Calculated properties

Q: What does DFT-LDA give for SrSb in P-62m?
A: The atomic volume is 34.5 Å³/atom.

Experiment gives unstrained ZnS (F-43m) a volume of 20.51 Å³/atom (diffraction).
Q: What does DFT (PBEsol) give for zinc-blende ZnS in F-43m (-1% biaxial strain in the (001) plane)?
A: The atomic volume is 19.0 Å³/atom.

Q: What does PET-OMAD-S (machine-learned potential) give for LiHF$_{2}$ (lithium bifluoride) in R-3m?
A: The atomic volume is 8.5 Å³/atom.

Measurements on Ga (Cmce) find a volume of 19.59 Å³/atom (diffraction).
Task: estimate the DFT (PBE) result for Ga in Cmce.
Answer: atomic volume 20.3 Å³/atom

Task: estimate the rev-vdW-DF2 result for Ru$_{2}$NbTa in P4/mmm.
Answer: atomic volume 15.8 Å³/atom

Experimentally, CuAl (C2/m) has a volume of 14.03 Å³/atom (diffraction).
Q: What does PET-OMAD-S (machine-learned potential) give for CuAl in P3m1?
A: The atomic volume is 13.5 Å³/atom.

As measured, unstrained Ti (P63/mmc) has a volume of 17.66 Å³/atom (diffraction).
Task: estimate the GFN1-xTB (tight binding) result for omega-phase titanium (under uniaxial strain of -1% in the [1-100] direction).
Answer: atomic volume 18.2 Å³/atom

Q: What does DFT (PBEsol) give for Sn$_{3}$HfO$_{8}$ in Immm?
A: The atomic volume is 12.3 Å³/atom.